Within DFT (PBEsol), monoclinic Hf$_{2}$N$_{2}$O (C2/m, monoclinic) is found to have an enthalpy of formation of -2.2 eV atom⁻¹.

Within PBEsol+D3(BJ), Sn substituting for In (site 2 of 2) in bixbyite In2O3 (Ia-3) (1 in 16) (remark: doubtful: it includes the strain energy of another functional's geometry) is found to have a substitution energy of 0.0 eV.

Within PBE+rVV10L, the (110) surface of NbW2CrP2 (P4mm) (9.0 Å film) (remark: doubtful) is found to have a computed band gap of 0.0 eV.

Within DFT (PBE), a neutral H vacancy (VH) (next to 2 Cs and 4 Rb) in cubic ordered Cs$_{0.25}$Rb$_{0.75}$H (Pm-3m, cubic) (32-atom cell, from the pure elements) (remark: doubtful: it includes the strain energy of another functional's geometry) is found to have a formation enthalpy of 1.4 eV.

O-site P (PO) in calcite-type AlBO$_{3}$ (4.17% P) was studied in mBJ, where its net spin magnetic moment per cell equals 1 μB and its largest atomic spin magnetic moment equals 0.471 μB.

Within DFT (PBEsol), the (001) facet of monoclinic RuCoGeSi (P2$_{1}$, monoclinic) (4.7 Å film) is found to have an E$_{vac}$ − E$_{F}$ of 4.8 eV.

The (100) facet of monoclinic In$_{2}$Al$_{5}$ intermetallic (C2/m, monoclinic) (13.4 Å film) was studied in DFT (PBE), where its E$_{vac}$ − E$_{F}$ equals 3.9 eV.

Within MACE-MPA-0 (machine-learned potential), the (101) facet of L10 NiFe (P4/mmm, tetragonal) (8.2 Å film) is found to have a surface energy σ of 2.3 J/m^2.

Al-site Si (SiAl) in tetragonal scandium gallium aluminum nitride (ScGa$_{2}$AlN$_{4}$) (P-42m, tetragonal) (1 in 4) was studied in PW91, where its computed largest eigenvalue gap in the neighborhood of the Fermi level equals 2.526 eV and its computed energy gap between occupied and unoccupied states equals 0.000 eV.

Within DFT-LDA, the (100) surface of CsSrBr3 (Pnma) (8.4 Å film) is found to have an EA of 2.8 eV.

Within PBE0@PBE, a sheet of orthorhombic Sb$_{2}$S$_{2}$BrI (Pmn2$_{1}$, orthorhombic) (1 layer) (remark: doubtful: the step to a band edge, which was taken from another method's bands, may not hold here) is found to have an EA of 3.2 eV.

Within DFT (r2SCAN), Ge-site As (AsGe) in wurtzite Si$_{0.5}$Ge$_{0.5}$ (P6$_{3}$mc, hexagonal) (25% As) (remark: doubtful) is found to have a net spin magnetic moment per cell of 0.106 μB and a largest atomic spin magnetic moment of 0.020 μB.

Within DFT-LDA, orthorhombic ordered AlP$_{0.25}$Sb$_{0.75}$ (Amm2, orthorhombic) is found to have an enthalpy of formation of -0.2 eV atom⁻¹.

Within DFT (r2SCAN), a neutral P vacancy (site 3 of 3) in In5P3Sb2 (Cm) (30-atom cell) is found to have a mean outward displacement of first-shell atoms from the defect site of -0.153 Å and a maximum host-atom displacement of 0.650 Å.

The (010) facet of orthorhombic In$_{3}$PSb$_{2}$ (Imm2, orthorhombic) (6.7 Å film) was studied in HSE06+D3(BJ), where its computed lowest direct bandgap equals 1.353 eV.

Within DFT (r2SCAN), the (010) facet of monoclinic Cu$_{2}$GeSe$_{3}$ (Cc, monoclinic) (17.9 Å film) is found to have a surface energy σ of 0.4 J/m^2.

Within DFT (PBE), the (11-20) facet of trigonal InAlPAs (P3m1, trigonal) (8.2 Å film) is found to have a computed lowest direct bandgap of 1.595 eV.

A neutral O vacancy (Vac$_{\mathrm{O}}$) in monoclinic sodium vanadium oxide (NaVO$_{2}$) (C2/m, monoclinic) (under +1.5% of biaxial strain in the (001) plane ({0001} on the underlying hexagonal axes), 36-atom cell) was studied in WC (remark: not the ground state), where its net spin magnetic moment per cell equals 18 μB and its largest atomic spin magnetic moment equals 1.879 μB.

A sheet of monoclinic ordered Mg$_{0.5}$Zn$_{0.5}$Cl$_{2}$ (C2/m, monoclinic) (1 layer) was studied in PBE+D3(BJ) (remark: doubtful), where its harmonic mean of the directional hole effective masses equals 1.127 m_e.

Within HSE06@PBE, cubic BN (F-43m, cubic) is found to have a computed lowest direct bandgap of 10.61 eV. In the lab, BN (hexagonal (layered), P63/mmc) shows a smallest direct gap of 6.42 eV (film, 300 K, photocurrent excitation spectroscopy).

Within GLLB-SC, a sheet of trigonal MoSeTe (P-3m1, trigonal) (1 layer) is found to have a computed lowest direct bandgap of 1.950 eV.

Within DFT (PBEsol), the (001) facet of monoclinic ordered Ge$_{0.5}$Si$_{0.5}$O$_{2}$ (P2$_{1}$/c, monoclinic) (9.4 Å film) (remark: doubtful: it includes the strain energy of another functional's geometry) is found to have a surface energy σ of 1.8 J/m^2.

Within PET-MAD-S 1.6 (machine-learned potential), monoclinic yttrium scandium nitride (YScN$_{2}$) (C2/m, monoclinic) is found to have a B$_{0}$ of 159 GPa.

Neutral Se on the S site (SeS) in trigonal Zn$_{3}$SSe$_{2}$ (P3m1, trigonal) (24-atom cell) was studied in rev-vdW-DF2, where its computed largest eigenvalue gap in the neighborhood of the Fermi level equals 1.108 eV and its computed energy gap between occupied and unoccupied states equals 1.108 eV.